Relaxed structures from a DFT study of interstitial Fe in BAs (F-43m)

They can include metastable forms and reference structures, such as a clean host or a free molecule. Learned potentials proposed many of the starting structures, and made any amorphous part.

A periodic cell (As27B27Fe, charge +3, net moment 5 μB), relaxed in DD-RSH-CAM with forces of up to 0.15 eV/Å left:
55
Lattice="-7.1767 0 7.1767 0 7.1767 7.1767 -7.1767 7.1767 0" pbc="T T T"
B -4.809 4.825 0.021
B -2.369 0.039 2.373
B -4.78 2.416 2.391
B -7.153 4.822 2.371
B -4.809 7.179 2.373
As -3.589 3.609 3.601
As -5.979 6.001 3.597
As -8.375 8.394 3.597
B -4.811 0.043 4.812
B -7.154 2.393 4.81
B -2.393 2.415 4.779
B -9.517 4.844 4.823
B -4.784 4.803 4.779
B -0.024 4.826 4.81
B -7.177 7.197 4.769
B -2.367 7.175 4.812
B -4.838 9.551 4.823
As -5.981 3.616 5.988
As -8.352 6.031 6.007
As -3.592 5.997 5.988
As -10.762 8.398 5.988
As -6.003 8.364 6.007
As -8.373 10.779 5.989
B -7.177 0.021 7.183
B -9.545 2.393 7.198
B -4.81 2.396 7.153
B -7.177 4.8 7.175
B -2.367 4.822 7.153
B -9.584 7.198 7.176
B -4.771 7.197 7.176
B -7.178 9.595 7.175
As -10.766 10.786 8.261
As -8.376 3.615 8.38
As -10.763 6 8.383
As -6.004 6.029 8.358
As -13.163 8.394 8.379
As -8.351 8.366 8.358
As -3.591 8.395 8.383
As -5.979 10.78 8.38
As -8.368 13.177 8.379
B -7.201 2.397 9.547
B -4.823 4.831 9.522
B -9.531 9.564 9.522
B -9.574 4.802 9.567
B -7.177 7.198 9.579
As -8.376 5.998 10.768
As -10.763 8.282 10.778
As -5.978 8.398 10.768
As -13.276 10.789 10.772
Fe -10.766 10.786 10.777
As -8.255 10.783 10.772
As -10.768 13.29 10.778
As -8.367 8.391 13.172
As -13.164 13.181 13.172
As -10.765 10.786 13.273

A periodic cell (As27B27Fe, charge +4, net moment 4 μB), relaxed in DD-RSH-CAM with forces of up to 0.15 eV/Å left:
55
Lattice="-7.1767 0 7.1767 0 7.1767 7.1767 -7.1767 7.1767 0" pbc="T T T"
B -2.369 2.371 0.009
B -4.808 4.802 0.009
B -2.367 0.018 2.362
B -0.023 2.371 2.361
B -7.154 4.802 2.361
B -4.809 7.155 2.362
As -3.588 3.586 3.607
As -5.98 5.978 3.603
As -8.373 8.371 3.603
B -4.807 0.02 4.802
B -7.153 2.372 4.8
B -2.392 2.392 4.768
B -9.508 4.833 4.809
B -4.784 4.781 4.768
B -0.023 4.801 4.8
B -7.177 7.175 4.761
B -2.37 7.153 4.801
B -4.845 9.517 4.809
As -5.979 3.593 5.996
As -8.347 6.009 6.018
As -3.593 5.974 5.996
As -6.006 8.34 6.018
As -10.76 8.376 5.996
As -8.374 10.756 5.996
B -4.81 2.37 7.145
B -2.367 4.803 7.145
B -7.175 4.776 7.169
B -9.582 7.176 7.169
B -4.771 7.174 7.169
B -7.178 9.574 7.169
As -10.765 10.763 8.265
As -8.376 3.59 8.388
As -10.763 5.977 8.389
As -6.001 6.003 8.37
As -8.352 8.347 8.37
As -13.164 8.368 8.381
As -3.59 8.373 8.389
As -5.977 10.76 8.388
As -8.365 13.159 8.381
B -4.813 4.801 9.511
B -9.54 9.549 9.511
B -9.572 4.78 9.557
B -7.176 7.175 9.57
B -4.781 9.57 9.557
As -8.376 5.976 10.776
As -10.772 8.257 10.786
As -5.977 8.374 10.776
As -13.276 10.757 10.781
Fe -10.765 10.763 10.786
As -8.254 10.77 10.781
As -10.758 13.27 10.786
As -8.368 8.369 13.175
As -13.162 13.157 13.175
As -10.765 10.763 13.274
B -7.177 7.175 14.345

A periodic cell (As27B27Fe, charge +3, net moment 3 μB), relaxed in DD-RSH-CAM with forces of up to 0.13 eV/Å left:
55
Lattice="-7.1767 0 7.1767 0 7.1767 7.1767 -7.1767 7.1767 0" pbc="T T T"
B -4.806 4.824 0.018
B -2.375 0.042 2.371
B -4.783 2.416 2.393
B -7.156 4.824 2.37
As -3.589 3.609 3.594
As -5.978 5.998 3.596
As -8.376 8.397 3.595
B -4.807 0.04 4.808
B -7.159 2.391 4.809
B -2.395 2.416 4.779
B -4.782 4.803 4.779
B -0.019 4.827 4.809
B -9.511 4.862 4.813
B -7.177 7.198 4.77
B -2.37 7.178 4.808
B -4.844 9.533 4.813
As -5.979 3.611 5.983
As -8.35 6.025 6.014
As -3.59 5.998 5.983
As -10.764 8.398 5.983
As -6.004 8.37 6.014
As -8.376 10.785 5.984
B -7.177 0.021 7.185
B -9.549 2.394 7.194
B -4.806 2.394 7.152
B -7.172 4.796 7.177
B -2.372 4.825 7.152
B -9.58 7.202 7.176
B -4.774 7.193 7.176
B -7.182 9.599 7.176
As -10.765 10.786 8.256
As -8.375 3.614 8.381
As -10.761 5.998 8.381
As -5.997 6.02 8.372
As -13.158 8.393 8.376
As -8.357 8.375 8.371
As -3.593 8.397 8.381
As -5.98 10.781 8.381
As -8.373 13.179 8.376
B -7.199 2.395 9.547
B -4.807 4.824 9.514
B -11.979 7.176 9.547
B -9.547 9.571 9.514
B -9.571 4.803 9.57
B -7.177 7.198 9.58
As -8.375 5.998 10.77
As -10.77 8.278 10.781
As -5.979 8.397 10.77
As -13.272 10.782 10.78
Fe -10.765 10.785 10.798
As -8.259 10.79 10.78
As -10.761 13.294 10.781
As -8.369 8.389 13.172
As -13.162 13.183 13.172
As -10.766 10.786 13.275
